{"formula": "MnTeF", "sg": "P3m1", "xc": "r²SCAN+rVV10", "remark": "not the ground state", "ΔHf [eV/atom]": -1.4}
{"formula": "Ba₂SnNbO₆", "sg": "#225", "xc": "r2SCAN", "ΔHf [eV/atom]": -2.8}
{"formula": "YPt₃P", "sg": "#107", "xc": "rev-vdW-DF2", "ΔHf [eV/atom]": -1.0}
{"formula": "Pb₂HgSn₃S₆", "sg": "#12", "xc": "SevenNet-l3i5 (machine-learned potential)", "ΔHf [eV/atom]": -0.4}
{"formula": "Cd₃ZnHgSe₃Te₂", "sg": "#8", "xc": "MACE-MPA-0+D3(BJ) (machine-learned potential)", "ΔHf [eV/atom]": -0.4}
{"formula": "sodium tetrahydrogallate (NaGaH₄)", "sg": "#63", "xc": "r²SCAN+D3(BJ)", "ΔHf [eV/atom]": -0.2}
{"formula": "Hf₂VN₃", "sg": "#71", "xc": "PET-OMat-S (machine-learned potential)", "ΔHf [eV/atom]": -1.5}
{"formula": "InAuAs₂", "sg": "#10", "xc": "r2SCAN", "ΔHf [eV/atom]": -0.1}
{"formula": "Ba₂ZnSeO₆", "sg": "#225", "xc": "r2SCAN", "ΔHf [eV/atom]": -2.0}
{"formula": "ZrPdSn", "sg": "#186", "xc": "r²SCAN+rVV10", "ΔHf [eV/atom]": -0.8}
{"formula": "NbSi", "sg": "#63", "xc": "r2SCAN", "ΔHf [eV/atom]": -0.6}
{"formula": "Heusler TiCu₂In", "sg": "#225", "xc": "r2SCAN", "ΔHf [eV/atom]": -0.2}
{"formula": "YScSb2", "sg": "R-3m", "xc": "SCAN+rVV10", "ΔHf [eV/atom]": -1.2}
{"formula": "cubic Pt₃Al", "xc": "r2SCAN", "ΔHf [eV/atom]": -0.7, "experimental value": "Pt3Al (P4/mbm): formation enthalpy = -280 kJ/mol (quoted from the de Boer 1988 and Pretorius 1991 compilations)"}
{"formula": "Li₂TlAsI₆", "sg": "#148", "xc": "WC", "ΔHf [eV/atom]": -0.9}
{"formula": "CrAlSe₃", "sg": "#36", "xc": "rVV10", "ΔHf [eV/atom]": -0.7}